Calculated properties

## body-centered tetragonal indium, uniaxial strain ε = +3% along [100]
PET-OMAD-S (machine-learned potential) results
volume per atom: 26 Å³ per atom
lab value: unstrained In (I4/mmm): volume = 26.14 Å³/atom (diffraction)

## ScAu2Al (space group Fm-3m)
r²SCAN results
volume per atom: 18 Å³ per atom

## Ta$_3$TiC$_4$ (space group Pm-3m, #221)
GGA-PBEsol results
volume per atom: 11 Å³ per atom

## WMo$_2$ (space group I4/mmm, #139)
r²SCAN results
volume per atom: 16 Å³ per atom

## magnesium germanium nitride (space group R-3m, #166), under biaxial strain of -1.5% in the (0001) plane
PET-MAD-S 1.6+D3(BJ) (machine-learned potential) results
volume per atom: 9 Å³ per atom

## InBNP (space group P3m1, #156)
PET-OMAD-S (machine-learned potential) results
volume per atom: 14 Å³ per atom

## Zr2Ir (space group I4/mcm)
MACE-MPA-0 (machine-learned potential) results
volume per atom: 20 Å³ per atom

## B2AsSb (space group R3m), at 8 GPa
GGA-PBEsol results
volume per atom: 15 Å³ per atom

## Ti$_2$InC (space group P6$_3$/mmc, #194)
PET-OMat-S (machine-learned potential) results
volume per atom: 15 Å³ per atom

## wurtzite beryllium sulfide
GGA-PBEsol results
volume per atom: 14 Å³ per atom

## zinc-blende boron phosphide (space group F-43m, #216), under biaxial strain of -1.5% in the (001) plane
GFN1-xTB (tight binding) results
volume per atom: 12 Å³ per atom
lab value: unstrained BP (F-43m): volume = 11.68 Å³/atom (diffraction)

## NiAs-type vanadium phosphide
r²SCAN results
volume per atom: 13 Å³ per atom
lab value: volume = 13.62 Å³/atom (diffraction)